DFT results

| Compound | Symmetry | Case | Theory | Remark | Theoretical band-gap energy [eV] | experimental value |
|---|---|---|---|---|---|---|
| chalcopyrite MgSiAs₂ | - | - | WC | - | 1.12 | band gap = 1.83 eV |
| PuSe2 | P4/nmm | +1% biaxial strain in the (001) plane | HSE06 | - | 0.00 | - |
| As | No. 166 | - | r²SCAN+D3(BJ) | - | 0.00 | As (amorphous): band gap = 1.18 eV (300 K) |
| PbMgSnS₃ (lead magnesium tin sulfide) | No. 156 | - | N12-SX | - | 0.60 | - |
| Ti-Cu-Ni-Al compound TiCuNi₃Al | No. 38 | - | PBEsol | - | 0.00 | - |
| MgGeS₃ | No. 15 | - | HSE06 | - | 2.51 | - |
| NaMnAsO₄ | No. 82 | spins 120° spiral | HSE06 | - | 3.49 | - |
| Li₂SnF₆ (lithium tin fluoride) | No. 150 | - | HSE06 | - | 7.94 | - |
| Li2YbGdF8 | I-4 | - | r2SCAN | 4f levels left out | 6.56 | - |
| Ga4N2PAs | Cm | +1.12% shear strain between [010] and [100] | r2SCAN | - | 0.00 | - |
| InGa₂BP₄ | No. 160 | - | HSE06 | - | 0.81 | - |
| rhombohedral S | - | +1.5% biaxial strain in the (0001) plane | r²SCAN+D3(BJ) | - | 2.14 | unstrained S (orthorhombic, Fddd): band gap = 2.6 eV |
| Ru8Si | I4/mmm | -2.4% uniaxial strain along [110] | HSE06 | - | 0.00 | - |
| Mo3C | Pnma | - | r2SCAN | - | 0.00 | - |
| V-Ru-Pd compound VRuPd₂ | No. 123 | - | AM05 | - | 0.00 | - |
| RuSe4 | C2/m | - | SCAN | - | 0.00 | - |
| Ag3Cu2NiSn2 | R3m | at 4 GPa | r2SCAN | - | 0.00 | - |
| Sc-Ir-Co-Au compound Sc₄IrCoAu₂ | No. 166 | - | r2SCAN | - | 0.00 | - |
| Cu7Si2 | P-3m1 | - | HSEsol | - | 0.00 | - |
| Li6AsBi | P-6m2 | - | HSE06 | - | 0.71 | - |
| CuBGeS₄ | No. 82 | - | MS0 | - | 1.96 | - |
| Sn₃Ge₂SiN₈ | No. 160 | - | WC | - | 0.65 | - |
| GeSe₂ | No. 43 | +1.2% biaxial strain in the (100) plane | r2SCAN | - | 1.86 | unstrained GeSe2 (amorphous): optical gap = 2.24 eV (298 K, approximate) |
| SrCaPt₄Sb₄ (strontium calcium platinum antimonide) | No. 99 | +1.5% biaxial strain in the (001) plane | r2SCAN | - | 0.00 | - |